First-principles data

With r²SCAN, we obtain for the (11-20) ordered Cd0.5Zn0.5Se surface (space group #160) (d_slab = 8.3 Å) a calculated band gap of 2.00 eV. As measured, bulk Cd0.5Zn0.5Se (alloy, F-43m) has a band gap of 2.1 eV (experimental value quoted from Adachi's 2009 compilation). With GGA-PBEsol, we obtain for the (100) Pd5Cu2Sb surface (space group #139) (d_slab = 4.0 Å) a calculated band gap of 0.00 eV. Calculations on the (11-20) Ti2AlC surface (space group #160) (d_slab = 7.6 Å) with DFT-LDA yield a density of states within about 0.2 eV of the Fermi energy of 0.805 states/eV per atom. With HSE, we obtain for the (010) GaAlBAs3 surface (space group #44) (d_slab = 11.3 Å) an average distance from each atom to its closest neighbor of 2.266 Å, a slab thickness between the outermost nuclei of 10.15 Å and a smallest interatomic separation of 2.046 Å.